B2NP (P3m1), +2% isotropic strain within the (11-20) plane by GFN1-xTB (tight binding) => lowest zone-centre optic mode frequency (negative when imaginary) 272.5 1/cm
K3NaS2O8 (P-3m1), at 2.5 GPa by GGA-PBEsol => lowest zone-centre optic mode frequency (negative when imaginary) 50.04 1/cm, average electronic part of the relative permittivity 2.438, n∞ (orientational average) 1.562, double refraction (ne − no) 0.018 [expt.: K3NaS2O8 (glaserite, P-3m1) at ambient pressure: refractive index = 1.4993 (single crystal, at 589 nm, along c), size of the birefringence = 0.006]
Ru2LaKS6 (P4/mmm) by vdW-DF-cx (remark: doubtful) => spin polarization P close to the Fermi level 6.32 %, maximum local spin moment 0.690 Bohr magnetons
Zn2Cd2S3Se (P3m1), +1.5% isotropic strain within the (0001) plane by Stillinger-Weber (force field) => mean atomic volume 23.3 Å³/atom
hexagonal gallium(III) nitride, +1% biaxial strain in (0001), no Poisson relaxation by rSCAN => strain energy per atom 3.447 meV/atom, average in-plane stress (tensile positive) 5.096 GPa
Cu4AuPd3 (Pmm2) by GGA-PBEsol => longest Cu bond length in the first coordination shell 2.716 angstrom
AlBe (P-6m2), under an applied pressure of 12 GPa by SevenNet-0 (machine-learned potential) => mean atomic volume 11.7 Å³/atom
SbTaC2 (R3m), cell parameters taken from SbVC2 by PBE+D3(BJ) => average distance from each atom to its closest neighbor 2.062 angstrom, average distance from the Ta site to its 4 nearest neighbors 2.020 angstrom
SnHfS2Se2 (P3m1), under an applied pressure of 2 GPa by optB88-vdW => lowest zone-centre optic mode frequency (negative when imaginary) 35.05 1/cm
TiSnPb2O6 (P4/mmm) by GGA-PBEsol => computed lowest direct bandgap 1.789 eV
La2In (P63/mmc), +1% biaxial strain in the (0001) plane by r²SCAN => lattice parameter a 5.694 angstrom, c 7.120 angstrom, crystallographic density Dx 6.523 g/cc, average distance from each atom to its closest neighbor 3.378 angstrom, smallest first-neighbour distance of indium 3.287 angstrom, longest In bond length in the first coordination shell 3.738 angstrom [expt.: unstrained La2In (P63/mmc): a = 5.636, c = 7.065 Å (powder)]
AlCuAgPt (Pmmm), ε_[001] = +3.6%, uniaxial by GGA-PBEsol => N(E) within ~0.2 eV of EF 0.371 states/eV per atom